We ran HSEsol on Sr₂CaRuO₆ (space group Fm-3m) (remark: not the ground state) and found that its volume is 13.3 Å³/atom. We ran PBEsol on MgCd2Zn3S6 (space group P31m) and found that its volume is 21.5 Å³/atom. We ran PBEsol on Mg₃Zn₂CdS₃Se₃ (space group Cm) and found that its volume is 23.4 Å³/atom. When Sc4RhPd2Au (space group R-3m) is calculated with r2SCAN, the volume is 18.0 Å³/atom. When Mo₃Se₂S₂Te₂ (space group Cm) is calculated with vdW-DF2, the volume is 24.2 Å³/atom. When Ti₄Ta₄W₃ (space group C2/m) is calculated with MACE-MPA-0 (machine-learned potential), the volume is 17.0 Å³/atom. We ran mBEEF on CaY₂GaO (space group P4/mmm) and found that its volume is 21.1 Å³/atom. We ran HSE06 on CsNa2Ag3P2 (space group C2/m) and found that its volume is 25.2 Å³/atom. We ran vdW-DF-cx on Ba₂C₂Cl (space group C2/c) and found that its volume is 25.1 Å³/atom. When rock-salt InSe is calculated with HISS, the volume is 24.9 Å³/atom. We ran HSE06 on CsNaHgTe₂ (space group I-4m2) and found that its volume is 36.9 Å³/atom. We ran PBEsol on ZrV6Fe2 (space group C2/m) and found that its volume is 13.0 Å³/atom. We ran PET-OMat-S+D3(BJ) (machine-learned potential) on CsRbSr₂Cl₆ (space group Cmmm) and found that its volume is 34.4 Å³/atom. When Ti₃Co₃RuAl (space group C222₁) is calculated with r2SCAN, the volume is 13.2 Å³/atom. We ran MACE-MPA-0 (machine-learned potential) on Sc₂RhPd (space group P4/mmm) and found that its volume is 17.4 Å³/atom. We ran PET-OMAD-S (machine-learned potential) on Rb₄CaCdSn₂ (space group C2/m) and found that its volume is 43.4 Å³/atom. When Ti4AuGa3 (space group P4/mmm) is calculated with r2SCAN, the volume is 15.8 Å³/atom. When Ag3ZnIn3 (space group P63/mmc) is calculated with PBEsol, the volume is 19.8 Å³/atom. We ran PET-MAD-S 1.6 (machine-learned potential) on Y2TeSe2 (space group C2/m) and found that its volume is 31.0 Å³/atom. When Co2B (space group I4/mcm) is calculated with r2SCAN, the volume is 8.6 Å³/atom. Measurements on Co2B (I4/mcm) find a volume of 8.85 Å³/atom (diffraction). When CsNa2Li3Bi2 (space group P3m1) is calculated with HSE06, the volume is 32.4 Å³/atom. When RhPt₈ (space group I4/mmm) is calculated with r2SCAN, the volume is 15.1 Å³/atom. When PdGaO₂ (space group R-3m) is calculated with r2SCAN, the volume is 11.3 Å³/atom. When MgPbTeSe (space group P-1) is calculated with SevenNet-l3i5 (machine-learned potential), the volume is 28.1 Å³/atom. We ran r2SCAN on Zr₂Fe₈Si₃Ge (space group Amm2) (remark: doubtful) and found that its volume is 13.6 Å³/atom. When TiSTe (space group P2/m) is calculated with LDA, the volume is 21.4 Å³/atom. When Sr4SnO6 (space group R-3c) is calculated with LDA, the volume is 14.7 Å³/atom. When Hf₂ZrS₄Te₂ (space group C2/m) is calculated with HSE06+D3, the volume is 26.2 Å³/atom. When KIrS2 (space group R-3m) is calculated with PBEsol, the volume is 19.5 Å³/atom. When Ba3Hf3As5P (space group Cm) is calculated with PET-OMat-S (machine-learned potential), the volume is 26.6 Å³/atom. When CsRbMgCrH₆ (space group P3m1) is calculated with SCAN+rVV10, the volume is 16.3 Å³/atom. When Sr₃Sn₂GeF₁₈ (space group Immm) is calculated with HSE06, the volume is 20.3 Å³/atom.